First-principles data

## Ta2MoS5Se (space group Cm)
r2SCAN+D3(BJ) results
density of states within about 0.4 eV of the Fermi level: 0.552 states/eV per atom
shear modulus (Hill average): 34.99 GPa
Young's modulus (Hill average): 86.51 GPa
Poisson's ratio (Hill average): 0.236

## Cs4RuO4, slab model of the (010) surface, about 13 Å thick (on the ordered crystal's own axes), with S for the outermost O
AM05 results
remark: doubtful: the cells may differ in a second way, such as a distortion that only some of them made, so their differences needn't come from the stated change
magnetic moment: 0.13 μB/atom

## ZrAsS (space group Immm), (100)-oriented surface, 7.2 Å film
HSE results
work function: 4.23 eV

## WMo2Ge3Si3 (space group Cm), substitutional Mn on the Mo site (next to 6 Ge and 4 Si), 1 in 6
DFT-LDA results
density of states within about 0.4 eV of the Fermi level: 0.232 states/eV per atom
spin polarisation near the Fermi level: 6.41 %
net spin moment of the cell: 0.461 μB
largest spin moment on one atom: 0.448 μB

## CuBi3O6 (space group P2/m)
GGA-PBEsol results
bulk modulus: 96 GPa

## α-Ti (space group P63/mmc), As substitutional, 1 in 36
r²SCAN results
density of states within about 0.4 eV of the Fermi level: 1.124 states/eV per atom

## Ti2SbTe2 (space group R-3m), sheet, 3 layers
r2SCAN+SOC results
density of states within about 0.2 eV of the Fermi level: 0.608 states/eV per atom

## VCrFeSi (space group F-43m), (110)-oriented surface, 8.0 Å film
rMS-RPBEl results
remark: doubtful: it includes the strain energy of another functional's geometry
surface energy: 2.45 J/m2

## Li2AgMnCl6 (space group P1)
HISS results
theoretical widest gap near the Fermi level: 2.253 eV
largest spin moment on one atom: 3.899 μB

## Fe4Co (space group P-3m1)
r²SCAN results
volume: 9.9 Å³/atom

## RaBiO2I (space group Cmcm), substitutional Se on the I site, 1 in 8
r2SCAN+D4 results
substitution energy: 2.39 eV

## Na2PdCl6, neutral Na vacancy in a sheet, 36-atom cell, from the pure elements
HSE results
remark: doubtful: it includes the strain energy of another functional's geometry
formation energy: 5.65 eV

## wurtzite InN, substitutional Mn on the In site, 12.5% Mn
HSEsol results
remark: doubtful: the run may have ended in a false, metastable or unconverged electronic or spin state
theoretical gap between filled and empty levels: 0.000 eV
largest spin moment on one atom: 3.698 μB

## RhCo2Ni (space group P4mm), (110)-oriented surface, 5.4 Å film
GGA-PBEsol results
surface energy: 2.72 J/m2

## Cs2K2CdAsP (space group R3m)
WC results
hole mass (harmonic mean over directions): 1.224 m_e
energy of mixing from Cs2K2CdP2 and Cs2K2CdAs2 in the R-3m structure: 0.645 meV/atom

## Zn2SnSeS3 (space group Cm)
PET-MAD-S 1.6 (machine-learned potential) results
transverse speed of sound in a polycrystal: 2.457 km/s
elastic Debye temperature: 285.4 K

## NdScO3 (space group Pnma), (001)-oriented surface, 11.1 Å film
GGA-PBEsol results
mean distance to the nearest neighbour: 2.097 Å
distance between the film's outermost nuclei: 9.889 Å
shortest distance between two atoms: 1.965 Å

## SnGe7SeTe7 (space group P1), substitutional Bi on the Ge site (site 4 of 7), 1 in 14
TASK results
theoretical gap between filled and empty levels: 0.000 eV

## La3Pd8Cu (space group Cm), neutral missing La atom (next to 4 La and 12 Pd), 36-atom cell
r2SCAN+SOC results
density of states within about 0.4 eV of the Fermi level: 0.465 states/eV per atom

## La4YSc3O12 (space group P-1)
MACE-MPA-0 (machine-learned potential) results
volume: 14.0 Å³/atom

## SrAuBi (space group F-43m), (110)-oriented surface, 12.5 Å film
GGA-PBEsol results
ionization potential: 3.63 eV

## α-quartz SiO2
r²SCAN results
formation energy: -3.06 eV/atom
measured: formation enthalpy = -910.7 kJ/mol (alpha quartz, single crystal, 298.15 K)

## TiFeCuAl (space group F-43m)
rMS-RPBEl results
density of states within about 0.2 eV of the Fermi level: 0.737 states/eV per atom
mean Fermi velocity: 3.383 10⁵ m/s

## La4NS3Cl3 (space group P63mc), substitutional Si on the N site, 1 in 4
B3PW91 results
theoretical widest gap near the Fermi level: 1.419 eV
theoretical gap between filled and empty levels: 1.066 eV
net spin moment of the cell: 1 μB
largest spin moment on one atom: 0.214 μB

## Zn8N4HF3 (space group C222)
GLLB-SC results
theoretical band gap: 2.29 eV

## CsLiTeCl6 (space group P312), neutral Cs interstitial, 27-atom cell
LC-ωPBE results
remark: doubtful: a hybrid seldom loses a moment, so this one has probably kept a false state from its start
theoretical widest gap near the Fermi level: 4.989 eV
theoretical gap between filled and empty levels: 0.000 eV
net spin moment of the cell: 0.000 μB
largest spin moment on one atom: 0.000 μB

## Ba3V2O8 (space group R-3m), substitutional Na on the Ba site (6-fold site), 1 in 6
ωB97X results
theoretical widest gap near the Fermi level: 4.911 eV
theoretical gap between filled and empty levels: 0.000 eV
net spin moment of the cell: 1 μB
largest spin moment on one atom: 0.357 μB
measured: undoped Ba3V2O8 (rhombohedral, R-3m): optical gap = 4.0 eV (fundamental absorption boundary, optical absorption)

## Zr5In3 (space group Fmmm)
r²SCAN results
density of states within about 0.2 eV of the Fermi level: 0.974 states/eV per atom

## half-Heusler DyPtSb
WC results
density of states within about 0.2 eV of the Fermi level: 2.628 states/eV per atom
mean Fermi velocity: 0.296 10⁵ m/s
spin polarisation near the Fermi level: -95.99 %
largest spin moment on one atom: 5.058 μB

## W2IrPt (space group P4/mmm)
GGA-PBEsol results
density of states within about 0.4 eV of the Fermi level: 0.655 states/eV per atom

## HgTl (space group Pm-3m)
r2SCAN+SOC results
volume: 27.5 Å³/atom
measured: volume = 25.64 Å³/atom (diffraction)

## Co4PtNi8 (space group C2/m), (100)-oriented surface, 11.7 Å film
HSE results
density of states within about 0.2 eV of the Fermi level: 0.232 states/eV per atom
spin polarisation near the Fermi level: -5.76 %
largest spin moment on one atom: 2.278 μB